First-principles data

MnCoB [Fmmm] / DFT-r2SCAN / density: 7.58 g/cm³ / energy above competing phases: 152 meV/atom / cohesive energy: 4.94 eV/atom / states at Fermi level: 0.35 per eV per atom
CuCo(SeO3)2 [P21/c] / r2SCAN+U / spin polarisation of a current along its best direction: 0.0 % / largest altermagnetic splitting: 0.00 eV / mean altermagnetic splitting: 0.000 eV / lead of the best altermagnetic order over the best other: -2.1 meV per magnetic atom
K2PtCl4 [P4/mmm] / HSE06 with spin-orbit coupling / theoretical band gap: 3.10 eV
hexagonal rhodium monoboride / DFT-r2SCAN / shear modulus: 114 GPa / Young's modulus: 302 GPa
ZrFe4P2H [P-4n2] / DFT-r2SCAN / net magnetic moment: 1.08 μB per atom
La2Co2I [P63/mmc] / DFT-PBE / formation energy: -0.61 eV per atom
Mg2MnTiO6 [R3] / DFT-PBE / volume: 10.2 Å³ per atom
Co3ZrTa2Te4 [P3m1] / r2SCAN+rVV10 / density: 8.16 g/cm³ / energy above competing phases: 51 meV/atom / cohesive energy: 5.23 eV/atom
RbSc2SbSe5 [P21/m] / r2SCAN+rVV10 / density: 4.55 g/cm³ / energy above competing phases: 7 meV/atom / cohesive energy: 4.31 eV/atom
orthorhombic CsAgCl2 / DFT-r2SCAN / net magnetic moment: 0.00 μB per atom
sodium metathioantimonite (NaSbS2) [Pc] / rev-vdW-DF2 / volume: 24.3 Å³ per atom [experiment: NaSbS2 (P-1): volume = 23.95 Å³/atom (diffraction)]
Pt5SbTe4 [R3m] / DFT-r2SCAN / density: 11.46 g/cm³ / cohesive energy: 4.36 eV/atom / states at Fermi level: 0.403 per eV per atom
SrPb2Cl6 [P-62m] / r2SCAN+rVV10 / volume: 25.0 Å³ per atom
RbTaSe3 [Cmc21] / HSEsol / theoretical least direct gap: 0.24 eV / density: 5.86 g/cm³
LiGaO2 [Pna21] / the RPA on formation and cohesion (on PBEsol's orbitals) / formation energy by the RPA: -2.23 eV per atom / cohesive energy by the RPA: 4.46 eV per atom
BaAu2Se2 [C2/c] / r2SCAN+rVV10 / net magnetic moment: 0.00 μB per atom